Compound	Symmetry	System	Method	Remark	Result	experiment
tetragonal Ag2 Ca3 Mg1	P4/mmm	-	PBEsol	-	lowest optical-branch frequency at the BZ center (negative for an imaginary mode) 60.03 cm⁻¹; ρ_ab (phonon-limited, 300 K) 13.13 micro-ohm cm; phonon-induced electrical resistivity in the c direction at room temperature 15.12 micro-ohm cm; electron-phonon interaction constant lambda 0.332; electron mean free path λ (300 K) 9.214 nm	-
CdSiSb2	I-42d	-	r2SCAN	-	lowest optical-branch frequency at the BZ center (negative for an imaginary mode) 39.27 cm⁻¹; isotropic average of the lattice thermal conductivity tensor at room temperature 6.508 W m-1 K-1; lattice contribution to the thermal conductivity normal to the c axis at room temperature 6.759 W m-1 K-1; lattice thermal conductivity parallel to c (300 K) 6.006 W m-1 K-1; average lattice thermal conductivity of the isotopically pure crystal at room temperature 6.639 W m-1 K-1	-
YNbO4	I41/amd	+4.5% shear strain between [100] and [001]	r2SCAN+D3(BJ)-ATM	-	one-third of the trace of the high-frequency dielectric tensor 3.770; orientationally averaged refractive index in the long-wavelength limit 1.942	-
TiSe2	P63mc	+0.8% biaxial strain in the (0001) plane	optB88-vdW	-	volume per atom 23.1 Å³ per atom	unstrained TiSe2 (P-3m1): volume 21.80 Å³/atom (diffraction)
orthorhombic Al1 Au4 Ti1	Cmmm	-	HSE06	without LO-TO splitting	highest phonon wavenumber at q = 0 (without LO–TO splitting) 240 cm⁻¹	-
cubic Ir1 La1 Y1 Zn1	F-43m	-	MACE-MPA-0 (machine-learned potential)	-	volume per atom 22.9 Å³ per atom	-
rhombohedral Ba1 Rh2 Sn1	R-3m	-	SG4	-	DOS within ~0.2 eV of E_F 0.731 states/eV per atom; mean carrier speed at the Fermi energy 4.027 10⁵ m/s	-
2H-Ag	-	-	r2SCAN	-	basal-plane resistivity scaling figure of merit (ρ_0λ) 8.322 10⁻¹⁶ Ω m²; ρ_0λ along c 8.784 10⁻¹⁶ Ω m²	-
tetragonal As1 Co1 La1	I41md	-	HISS	-	volume per atom 21.8 Å³ per atom	-
tetragonal S1 Se1 Zn2	P-4m2	+2.4% biaxial strain in the (001) plane	Stillinger-Weber (force field)	-	strain-induced change in total energy 7.679 meV atom⁻¹; ⟨σ_∥⟩ (tension positive) 2.378 GPa	-
Pt5InAs	P4/mmm	-	PBEsol	-	volume per atom 16.2 Å³ per atom	-
tetragonal Cu1 Ru1	P4/mmm	-	PBEsol	without LO-TO splitting	highest phonon wavenumber at q = 0 (without LO–TO splitting) 261 cm⁻¹	-
tetragonal Ca2 Ge2 Ni1 Ru1	P-4m2	-	HSE06	-	lowest optical-branch frequency at the BZ center (negative for an imaginary mode) 136.9 cm⁻¹	-
tetragonal PbTiO3	-	-	PBEsol	-	volume per atom 12.7 Å³ per atom	volume 12.67 Å³/atom (158 K, diffraction)
HfTi3Ta4Ge4	I4mm	-	PET-OMAD-S (machine-learned potential)	-	heat of formation -0.51 eV atom⁻¹	-
rhombohedral Cd1 Mg3 S4	R3m	at 0.5 GPa	SevenNet-0 (machine-learned potential)	-	lowest optical-branch frequency at the BZ center (negative for an imaginary mode) 46.93 cm⁻¹	-
CuAu-I-type PtMn	-	+1.6% uniaxial strain along [001]	PBEsol	-	volume per atom 14.0 Å³ per atom	unstrained PtMn (P4/mmm): volume 14.66 Å³/atom (diffraction)
LaGe2Al2	I4/mmm	-	SCAN	-	DOS within ~0.2 eV of E_F 0.374 states/eV per atom	-
tetragonal As4 Ca2 Cs4 Mg1 Zn1	I-42m	-	HSE06	-	volume per atom 33.6 Å³ per atom	-
cubic Ag1 N1 Ni3	Pm-3m	-3% biaxial strain in the (001) plane	r2SCAN	-	lowest optical-branch frequency at the BZ center (negative for an imaginary mode) 142.0 cm⁻¹	-
TaNbSi2C4	P3m1	-	HSE06	doubtful: the average over energy may be far from the value at the Fermi level itself, and can even change the other way	DOS within ~0.2 eV of E_F 0.223 states/eV per atom	-
orthorhombic Ag2 Ca1 Se4 Si1	I222	-	r2SCAN	-	m_h* (harmonic average over directions) 0.334 m_0	-
rhombohedral Mo4 Nb2 W1	R3m	-	HSE06	doubtful: it includes the strain energy of another functional's geometry	heat of formation -0.10 eV atom⁻¹	-
tetragonal Al4 Cu1 Ti1	P4/mmm	-	r2SCAN+SOC	-	volume per atom 17.9 Å³ per atom	-
cubic Hg7 Sn1	Fm-3m	-	GAM	-	volume per atom 33.6 Å³ per atom	-
rhombohedral Pb1 S1 Se4 Zn4	R3m	-	AM05	-	volume per atom 25.1 Å³ per atom	-
4H-SiC	P63mc	-2.4% biaxial strain in the (0001) plane	LDA	-	calculated VBM–CBM gap 1.96 eV	unstrained SiC (4H, P63mc): band gap 3.23 eV (300 K)
tetragonal Al1 Cu2 Mg8 Zn1	P422	-	PET-OMat-S (machine-learned potential)	-	heat of formation -0.08 eV atom⁻¹	-
Ru2PtNi	Cmmm	+0.8% biaxial strain in the (100) plane	PBEsol	-	volume per atom 13.3 Å³ per atom	-
trigonal Ga3 In1 S2 Te2	P3m1	at 6 GPa	PET-OMat-S+D3(BJ) (machine-learned potential)	-	lowest optical-branch frequency at the BZ center (negative for an imaginary mode) 31.04 cm⁻¹	-
BCl3	P63/m	at 4 GPa	HSE06+D3	-	calculated VBM–CBM gap 5.61 eV	-
hexagonal C1 In2 N2 O2	P63/mmc	-	HSE06	-	calculated minimum direct band gap 3.404 eV	-